{"formula": "PbPdPt2O6", "sg": "Cmmm", "xc": "DFT-PBEsol", "remark": "without LO-TO splitting", "highest zone-center phonon frequency [cm⁻¹]": 633}
{"formula": "CaMgPd2Si2", "sg": "P-3m1", "case": "-0.5% uniaxial strain along [11-20]", "xc": "PET-OMAD-S (machine-learned potential)", "energy relative to the unstrained cell [meV/atom]": 0.249, "uniaxial stress, positive in tension [GPa]": -0.862}
{"formula": "C4H12Ag2N4O8Pt", "sg": "P21/c", "case": "at 2 GPa", "xc": "HSE06+D3", "calculated smallest direct gap [eV]": 2.619}
{"formula": "Sc3Te4", "sg": "I-43d", "xc": "MACE-MPA-0 (machine-learned potential)", "lowest optical phonon at the zone centre (negative if imaginary) [cm⁻¹]": -75.44}
{"formula": "BaSrScFeO6", "sg": "F-43m", "xc": "r2SCAN+rVV10", "remark": "not the ground state", "formation energy [eV per atom]": -2.8}
{"formula": "Ga4As3Sb", "sg": "P-43m", "xc": "DFT-r2SCAN", "Poisson's ratio (Hill average)": 0.233, "Vickers hardness (empirical estimate) [GPa]": 6.533, "longitudinal speed of sound in a polycrystal [km/s]": 4.815, "transverse speed of sound in a polycrystal [km/s]": 2.841, "elastic Debye temperature [K]": 323.9}
{"formula": "Hf6MnAsP", "sg": "P-6", "case": "spins antiparallel between neighbouring (0001) planes", "xc": "DFT-r2SCAN", "remark": "doubtful", "net magnetic moment [μB per atom]": 0.0}
{"formula": "MgTi4N5", "sg": "Immm", "xc": "HISS", "calculated band gap [eV]": 0.0}
{"formula": "ScPt5Sb", "sg": "P4/mmm", "xc": "DFT-PBEsol", "density of states within about 0.2 eV of the Fermi level [states/eV per atom]": 0.174}
{"formula": "Ti4CoCu8Al3", "sg": "P4/mmm", "case": "-1.6% biaxial strain in the (001) plane", "xc": "HISS", "calculated band gap [eV]": 0.0}
{"formula": "Au2CuIn", "sg": "I4/mmm", "xc": "DFT-HSE06", "remark": "doubtful: it includes the strain energy of another functional's geometry", "formation energy [eV per atom]": -0.1}
{"formula": "Li2Ge2Se3", "sg": "C2/m", "xc": "DFT (LDA)", "onset of strong absorption (10 per μm) [eV]": 1.467, "reflectance at 589 nm [%]": 50.40, "refractive index at 589 nm": 4.344, "extinction coefficient at 589 nm": 2.545, "refractive index at 193 nm": 1.400, "extinction coefficient at 193 nm": 1.696}
{"formula": "In6BP2Sb5", "sg": "R3m", "xc": "DFT-PBEsol", "volume [Å³ per atom]": 30}
{"formula": "SrCuNi2F8", "sg": "Cmmm", "xc": "PBEsol+DMFT", "calculated band gap [eV]": 6.5}
{"formula": "TaW2Ru", "sg": "Fm-3m", "xc": "PET-MAD-S 1.6 (machine-learned potential)", "longitudinal speed of sound in a polycrystal [km/s]": 4.656, "transverse speed of sound in a polycrystal [km/s]": 2.361, "elastic Debye temperature [K]": 314.6}
{"formula": "BaYb2NiO5", "sg": "Immm", "xc": "HLE17", "remark": "4f moments left out", "net magnetic moment [μB per atom]": 0.2}
{"formula": "Zn2In2S5", "sg": "R3m", "xc": "r2SCAN+D3(BJ)", "volume [Å³ per atom]": 22, "experiment": "volume = 22.00 Å³/atom (diffraction)"}
{"formula": "CsTaCl3", "sg": "P63/mmc", "xc": "MACE-MPA-0 (machine-learned potential)", "shear modulus (Hill average) [GPa]": 9.35, "Young's modulus (Hill average) [GPa]": 23.91, "elastic constant C11 [GPa]": 20.47, "elastic constant C12 [GPa]": 9.84, "elastic constant C13 [GPa]": 13.42, "elastic constant C33 [GPa]": 74.19}
{"formula": "TiSnS2Se2", "sg": "C2/m", "xc": "DFT-r2SCAN", "density of states within about 0.2 eV of the Fermi level [states/eV per atom]": 0.184}
{"formula": "InAl3N3As", "sg": "P3m1", "xc": "DFT-PBEsol", "volume [Å³ per atom]": 14}
{"formula": "Li2AuSb", "sg": "F-43m", "case": "+0.75% uniaxial strain along [110]", "xc": "SevenNet-l3i5 (machine-learned potential)", "volume [Å³ per atom]": 18, "experiment": "unstrained Li2AuSb (F-43m): volume = 16.71 Å³/atom (diffraction)"}
{"formula": "4H-SiC", "sg": "P6_3mc", "xc": "DFT (LDA)", "mean electron effective mass [electron masses]": 0.36, "experiment": "electron mass = 0.4 m_e (4H, per valley with 3 valleys, used for Richardson constant on (0001))"}
{"formula": "Pb4GeS4Se", "sg": "R3m", "xc": "OFR2", "remark": "doubtful: it includes the strain energy of another functional's geometry", "formation energy [eV per atom]": -0.5}
{"formula": "Pd7PbP2", "sg": "I4/mmm", "case": "+2.4% biaxial strain in the (001) plane", "xc": "MS-B86bl", "calculated band gap [eV]": 0.0}
{"formula": "Ir2Pt7", "sg": "P-31m", "xc": "SevenNet-0 (machine-learned potential)", "remark": "without LO-TO splitting", "highest zone-center phonon frequency [cm⁻¹]": 141}
{"formula": "Zr2Pd2InP", "sg": "I-42d", "xc": "DFT-HSE06", "calculated smallest direct gap [eV]": 0.726}
{"formula": "BiSeBr", "sg": "P2_1/m", "xc": "SevenNet-0+D3(BJ) (machine-learned potential)", "remark": "doubtful: it relaxed to a cell whose proportions differ from the given one's by over 8%", "formation energy [eV per atom]": -0.7}
{"formula": "PdS2Br6", "sg": "P-1", "case": "at 2 GPa", "xc": "rev-vdW-DF2", "mean electron effective mass [electron masses]": 0.51}
{"formula": "LaAsS4", "sg": "I4_1/a", "xc": "DFT-PBEsol", "remark": "without LO-TO splitting", "highest zone-center phonon frequency [cm⁻¹]": 368}
{"formula": "PtV2Ge4", "sg": "R-3m", "case": "on the lattice of PtNi2Ge4", "xc": "DFT-HSE06", "density of states within about 0.2 eV of the Fermi level [states/eV per atom]": 0.315, "spin polarisation near the Fermi level [%]": 63.55, "largest spin moment on one atom [μB]": 2.038}
{"formula": "PaAsSe", "sg": "P4/nmm", "xc": "DFT-PBEsol", "volume [Å³ per atom]": 21}
{"formula": "NiCu5", "sg": "P-3m1", "xc": "DFT-PBEsol", "volume [Å³ per atom]": 11}